First-principles data

DFT-PBEsol predicts that AlLu3 [Pm-3m] (fixed La3Al cell) has a density of states N(E) averaged over approximately E_F ± 0.2 eV of 1.013 states/eV per atom and an average Fermi velocity of 3.477 10⁵ m/s.

DFT-HSE06 gives ZrTaW2Si2 [Fmm2] a density of states N(E) averaged over approximately E_F ± 0.2 eV of 0.583 states/eV per atom.

DFT-r2SCAN gives LaRuZnB2 [I-4m2] a formation energy of -0.21 eV atom⁻¹.

DFT-r2SCAN predicts that Ga4Pt2ScSr [Amm2] has a density of states N(E) averaged over approximately E_F ± 0.2 eV of 0.472 states/eV per atom.

DFT-PBEsol gives Sc2GeS [P6_3/mmc] a formation energy of -1.38 eV atom⁻¹.

DFT-r2SCAN predicts that ordered ScMg0.25Zn0.75Sn [Imm2] has a crystal density of 5.937 g/cc, an average nearest-neighbor distance of 2.802 angstrom, an a-axis lattice constant of 4.615 angstrom, a b of 13.10 angstrom, a c of 8.100 angstrom and a Mg-site bond length averaged over the 3 nearest neighbours of 2.722 angstrom.

DFT-PBEsol gives AlGa3PN3 [Pm] a bulk elastic modulus of 149 GPa.

Experimentally, Ni2ZrSi2 (I4/mmm) has a volume of 13.61 Å³/atom (diffraction). DFT-r2SCAN gives Ni2ZrSi2 [I4/mmm] a cell volume per atom of 13.6 Å³ per atom.

DFT-PBEsol predicts that Sc2Tl2SSe3 [P3m1] has a bulk elastic modulus of 51 GPa.

DFT-HSE06 gives K4IClBr2 [I-4] a theoretical minimum vertical band gap of 4.980 eV.

r2SCAN+SOC gives Sr2SnPbSi [Pm] (+2.4% biaxial strain in the (010) plane, other dimensions held) a density of states N(E) averaged over approximately E_F ± 0.2 eV of 0.394 states/eV per atom, an E(ε) − E(0) of 10.07 meV/atom and a ⟨σ_∥⟩ (tension positive) of 2.004 GPa.

r2SCAN+SOC gives In2PdLaSi [Imm2] a density of states N(E) averaged over approximately E_F ± 0.2 eV of 0.246 states/eV per atom.

DFT-PBEsol predicts that GaBiO3 [R3c] (remark: without LO-TO splitting) has a highest-frequency Γ mode without LO–TO splitting of 659 cm^-1.

rVV10 predicts that HgF2 (mercuric fluoride) [Pnma] has a theoretical minimum vertical band gap of 0.775 eV.

DFT-PBEsol gives SnPbTi2Zr2 [I4mm] a density of states N(E) averaged over approximately E_F ± 0.2 eV of 1.080 states/eV per atom, a shear modulus (VRH average) of 45.92 GPa, a Hill-averaged Young's modulus of 121.5 GPa, a C11 of 138.0 GPa, a C12 of 106.3 GPa and a C13 of 87.08 GPa.

DFT (LDA) predicts that GaSnSb [P-3m1] has a bulk elastic modulus of 50 GPa.

DFT-HSE06 predicts that Sn2Cd3Se2Te3 [R3m] has a theoretical bandgap of 0.00 eV.

MS-B86bl predicts that Hf3Pb [Cmcm] has a theoretical bandgap of 0.00 eV.

DFT-HSE06 predicts that Ir3Mn [P2/m] has a density of states N(E) averaged over approximately E_F ± 0.4 eV of 0.602 states/eV per atom and a highest spin magnetic moment among all atomic sites of 4.162 μB.

LDA+U gives Fe2SrO6 [P-31m] (remark: not the ground state) a cell volume per atom of 11.9 Å³ per atom.

optB88-vdW gives Fe5Mn3 [R32] a theoretical bandgap of 0.00 eV.

DFT-r2SCAN predicts that Cs2NaCdF6 [Fm-3m] (+3.6% biaxial strain in the (001) plane) (remark: without LO-TO splitting) has a highest-frequency Γ mode without LO–TO splitting of 425 cm^-1.

DFT-HSE06 gives Al4Si4AsP3 [Cm] a theoretical bandgap of 1.69 eV.

DFT-r2SCAN predicts that PN2F5 [Immm] (remark: doubtful: it includes the strain energy of another functional's geometry) has a formation energy of -1.97 eV atom⁻¹.